Calculations on TaPd$_{2}$ (Immm) (-0.75% equibiaxial strain in (100)) with HSE06 yield an atomic volume of 15 A^3/atom. Experiment gives unstrained TaPd2 (Immm) a volume of 15.36 Å³/atom (diffraction). Calculations on ordered Na$_{0.5}$K$_{0.5}$Se$_{0.5}$S$_{0.5}$ (P3m1) with rMS-RPBEl yield an atomic volume of 31 A^3/atom. With r2SCAN+rVV10, we obtain for MoIr4Al3 (P4/mmm) an atomic volume of 14 A^3/atom. With LDA, we obtain for LaCu2Au (P4/mmm) an atomic volume of 19 A^3/atom.